r²SCAN+rVV10 gives CuEuTeF (space group P4/nmm, No. 129) (remark: the magnetic order is undecided) a net moment of 1.75 μB/atom.
Slack's formula on r²SCAN's elastic constants gives BiAcRa2O6 (space group C2/m, No. 12) a lattice thermal conductivity at 300 K by Slack's formula of 2.1 W/(m K).
DFT (r2SCAN) gives TiCaF6 (space group R-3, No. 148) a density of 2.47 g/cm³ and a cohesive energy of 5.42 eV/atom.
DFT (r2SCAN) predicts that Hf2SrRaO6 (space group Cmmm, No. 65) has an energy of formation of -3.59 eV/atom.
r²SCAN+U predicts that VCuF8 (space group P2/c, No. 13) has a volume of 12.6 Å³/atom.
DFT-PBE predicts that Cr2F5 (space group Fmmm, No. 69) has a density of 2.88 g/cm³, an energy above competing phases of 48 meV/atom and a cohesive energy of 4.48 eV/atom.
hybrid DFT (HSE06) predicts that RhCaF6 (space group R-3, No. 148) has a calculated band gap of 2.23 eV.
the filling of voids (a learned potential's choice of filling) gives PbNiCo3O8 (space group C2/m) a Li atoms taken up per formula unit of 1.
r²SCAN+rVV10 gives SnRbBr3 (space group Pna2_1, No. 33) an energy of formation of -1.31 eV/atom.
DFT (r2SCAN) predicts that MnP-type FeAs (space group Pnma, No. 62) has a largest atomic moment of 2.02 μB, a magnetisation of 0.00 T, a size of the spin polarisation at Fermi level of 0.0 % and a lead of parallel spins over the best other order of -148.3 meV per magnetic atom. In the lab, FeAs (Pnma) shows an ordered moment of 0.5 μB (MnP type, for Fe, double-helical spin order).
DFT-PBE gives cubic Na3SbSe4 (space group I-43m, No. 217) a volume of 27.1 Å³/atom. In experiments on it, the volume is 26.38 Å³/atom (diffraction).
DFT-PBE gives La2O2Se (space group Amm2, No. 38) an energy of formation of -3.07 eV/atom.
r²SCAN+rVV10 gives NiAg2Cl6 (space group C2/m, No. 12) a density of 4.05 g/cm³, an energy above competing phases of 27 meV/atom and a cohesive energy of 2.86 eV/atom.
DFT-PBE predicts that CoAs2 (space group P21/c) has a density of 7.38 g/cm³, an energy above competing phases of -26 meV/atom and a cohesive energy of 3.97 eV/atom. As measured, it has a density of 7.479 g/cm³ (monoclinic, 300 K).
DFT (r2SCAN) gives IrLuSe3 (space group R-3, No. 148) a net moment of 0.00 μB/atom.
DFT (r2SCAN) predicts that FeCu2TlS3 (space group Pma2, No. 28) has an energy above competing phases of 47 meV/atom.
r²SCAN+D4 predicts that PF5 (space group P6_3/mmc, No. 194) has a net moment of 0.00 μB/atom.
DFT (r2SCAN) gives K35F39 (space group P2/m) a volume of 20.0 Å³/atom.
DFT (r2SCAN) gives CuLuO2 (space group P6_3/mmc, No. 194) an electronic permittivity by r2SCAN of 4.80.
hybrid DFT (HSE06) gives BiF5 (space group P4bm, No. 100) a calculated band gap of 2.93 eV.
DFT (r2SCAN) predicts that ReMn2O6 (space group P-31m, No. 162) has an energy of formation of -1.88 eV/atom.
DFT-PBE predicts that Mn2Rh2Ir (space group I4/mmm) has a largest atomic moment of 2.77 μB, a magnetisation of 0.00 T, a size of the spin polarisation at Fermi level of 0.0 % and a lead of parallel spins over the best other order of -378 meV per magnetic atom.
r²SCAN+U predicts that Fe2Cu2Na3O8 (space group Pm, No. 6) has an energy of formation of -1.34 eV/atom.
HSE06+D3 predicts that MgBrCl (space group P21/c) has a calculated least direct gap of 6.27 eV, a density of 3.27 g/cm³ and an energy above competing phases of 6 meV/atom.